Computed values

PBEsol gives Co4Pd3Ni [Amm2] (-3% biaxial strain in the (001) plane) a cell parameter a of 2.530 angstrom, a lattice parameter b of 13.92 angstrom, a c-axis lattice parameter of 5.363 angstrom, a crystallographic density Dx of 10.79 g cm⁻³, an avg. NN distance rNN of 2.468 angstrom and a shortest bond length from Pd to its first coordination sphere of 2.460 angstrom.
PBE predicts that Zn2STe [P3m1] has a cell parameter a of 4.111 angstrom, a c-axis lattice parameter of 13.43 angstrom, a crystallographic density Dx of 4.906 g cm⁻³, an avg. NN distance rNN of 2.457 angstrom, a shortest bond length from Zn to its first coordination sphere of 2.346 angstrom and a first-shell Zn bond distance (max.) of 2.660 angstrom.
r2SCAN gives AsNbO₄ [P-1] a cell parameter a of 5.440 angstrom, a lattice parameter b of 7.594 angstrom, a c-axis lattice parameter of 8.224 angstrom, a crystallographic density Dx of 4.652 g cm⁻³ and an avg. NN distance rNN of 1.811 angstrom.
r2SCAN gives Zr₂SbN₂ [I4/mmm] (under 2 GPa pressure) a cell parameter a of 3.719 angstrom, a c-axis lattice parameter of 12.66 angstrom, a crystallographic density Dx of 6.303 g cm⁻³, an avg. NN distance rNN of 2.368 angstrom and a ⟨dNN⟩ (Sb site, 22-fold coordination) of 3.629 angstrom.
PBE predicts that L12 Mg₃In has a cell parameter a of 4.501 angstrom, a crystallographic density Dx of 3.419 g cm⁻³ and an avg. NN distance rNN of 3.183 angstrom.
As measured, RuSi (P213) has a = 4.703 Å (FeSi type) and a density of 8.25 g/cm³ (FeSi type). PBE gives FeSi-type RuSi [P213] a cell parameter a of 4.734 angstrom, a crystallographic density Dx of 8.085 g cm⁻³, an avg. NN distance rNN of 2.392 angstrom, a shortest bond length from Ru to its first coordination sphere of 2.392 angstrom and a first-shell Ru bond distance (max.) of 2.900 angstrom.
PBEsol gives SnGe [F-43m] (at 1 GPa) a cell parameter a of 6.073 angstrom, a crystallographic density Dx of 5.675 g cm⁻³, an avg. NN distance rNN of 2.630 angstrom, a shortest bond length from Ge to its first coordination sphere of 2.630 angstrom, a first-shell Ge bond distance (max.) of 2.630 angstrom and a relative volume change of -1.779 %.
PBE+U predicts that KNa₂Co₂O₄ [Fdd2] has a cell parameter a of 5.402 angstrom, a lattice parameter b of 11.04 angstrom and a c-axis lattice parameter of 17.11 angstrom.
LDA predicts that SnSi3O8 [C2] (+0.5% uniaxial strain along [001]) has a cell parameter a of 7.007 angstrom, a lattice parameter b of 6.949 angstrom, a c-axis lattice parameter of 7.112 angstrom, a crystallographic density Dx of 3.174 g cm⁻³, an avg. NN distance rNN of 1.645 angstrom and a shortest bond length from Si to its first coordination sphere of 1.612 angstrom.
Experiment gives WP2 (Cmc21) a = 3.165, b = 11.16, c = 4.973 Å (diffraction, on the paper's own axes). Experiment gives unstrained WP2 (MoP2 type, Cmc21) a density of 9.17 g/cm³. PBE gives WP₂ [Cmc2₁] (ε_biax = +2.4% in the (001) plane) a cell parameter a of 3.265 angstrom, a lattice parameter b of 11.48 angstrom, a c-axis lattice parameter of 4.924 angstrom, a crystallographic density Dx of 8.845 g cm⁻³, an avg. NN distance rNN of 2.292 angstrom and a shortest bond length from W to its first coordination sphere of 2.515 angstrom.
PBE gives CdZn5O6 [P3m1] (at 16 GPa) a cell parameter a of 3.202 angstrom, a c-axis lattice parameter of 15.93 angstrom, a crystallographic density Dx of 6.284 g cm⁻³, an avg. NN distance rNN of 1.947 angstrom, a shortest bond length from Cd to its first coordination sphere of 2.121 angstrom and a first-shell Cd bond distance (max.) of 2.153 angstrom.
PBE predicts that Ta₃Si₃C₄Ge₂ [P3m1] (under 20 GPa pressure) has a cell parameter a of 3.059 angstrom, a c-axis lattice parameter of 19.37 angstrom, a crystallographic density Dx of 8.679 g cm⁻³ and an avg. NN distance rNN of 2.020 angstrom.
PBEsol predicts that RbKO [P4/nmm] has a cell parameter a of 4.612 angstrom, a c-axis lattice parameter of 6.643 angstrom, a crystallographic density Dx of 3.304 g cm⁻³ and an avg. NN distance rNN of 2.556 angstrom.
PBEsol predicts that ordered In₀.₅Al₀.₅P₀.₅Sb₀.₅ [R3m] has a cell parameter a of 4.262 angstrom, a c-axis lattice parameter of 20.76 angstrom, a crystallographic density Dx of 4.494 g cm⁻³ and an avg. NN distance rNN of 2.486 angstrom.
PBE predicts that Ru₃Co₂Cu [Pm] (under uniaxial strain of -1% in the [010] direction) has a cell parameter a of 4.497 angstrom, a lattice parameter b of 2.607 angstrom, a c-axis lattice parameter of 6.438 angstrom, a crystallographic density Dx of 10.66 g cm⁻³, an avg. NN distance rNN of 2.525 angstrom and a shortest bond length from Co to its first coordination sphere of 2.489 angstrom.
PBE gives TaWC2 [R-3m] a cell parameter a of 3.137 angstrom, a c-axis lattice parameter of 15.29 angstrom, a crystallographic density Dx of 14.87 g cm⁻³ and an avg. NN distance rNN of 2.209 angstrom.
PBEsol predicts that Ag5Cl3I2 [Immm] (+2% biaxial strain in the (001) plane) has a cell parameter a of 4.126 angstrom, a lattice parameter b of 5.833 angstrom, a c-axis lattice parameter of 19.25 angstrom, a crystallographic density Dx of 6.448 g cm⁻³, an avg. NN distance rNN of 2.760 angstrom and a shortest bond length from Cl to its first coordination sphere of 2.706 angstrom.
PBEsol predicts that a 2D sheet of GeS has a cell parameter a of 3.748 angstrom, an avg. NN distance rNN of 2.379 angstrom and a distance between the outermost atomic planes of 2.411 angstrom.
PBE+U predicts that Sr2HfCrO6 [C2/m] has a cell parameter a of 9.747 angstrom, a lattice parameter b of 5.653 angstrom, a c-axis lattice parameter of 5.688 angstrom and an interaxial angle β in the conventional cell of 125.6 °.
PBEsol predicts that ZnGeN₂ [R3m] (under uniaxial strain of -2% in the [0001] direction) has a cell parameter a of 3.197 angstrom, a c-axis lattice parameter of 15.44 angstrom, a crystallographic density Dx of 6.050 g cm⁻³, an avg. NN distance rNN of 1.868 angstrom, a shortest bond length from Zn to its first coordination sphere of 1.953 angstrom and a first-shell Zn bond distance (max.) of 2.049 angstrom.
As measured, LuTaO4 (phase not stated) has a density of 9.75 g/cm³. PBEsol gives LuTaO₄ [P-4m2] a cell parameter a of 3.528 angstrom, a crystallographic density Dx of 10.72 g cm⁻³ and a shortest bond length from O to its first coordination sphere of 2.011 angstrom.
PBE+U predicts that EuNiGe [P2₁/c] has a cell parameter a of 6.218 angstrom, a lattice parameter b of 6.237 angstrom, a c-axis lattice parameter of 7.584 angstrom and an interaxial angle β in the conventional cell of 119.7 °.
PBE gives Ca₂SbPO₆ [Fm-3m] (under 4 GPa pressure) a cell parameter a of 7.800 angstrom, a crystallographic density Dx of 4.602 g cm⁻³, an avg. NN distance rNN of 1.976 angstrom, a shortest bond length from Sb to its first coordination sphere of 2.179 angstrom, a first-shell Sb bond distance (max.) of 2.179 angstrom and a relative volume change of -2.425 %.
PBEsol predicts that GeSi₂ [Cm] (ε_biax = -0.75% in the (001) plane) has a cell parameter a of 20.24 angstrom, a lattice parameter b of 3.873 angstrom, a c-axis lattice parameter of 6.777 angstrom, a crystallographic density Dx of 3.430 g cm⁻³, an avg. NN distance rNN of 2.365 angstrom and a shortest bond length from Ge to its first coordination sphere of 2.383 angstrom.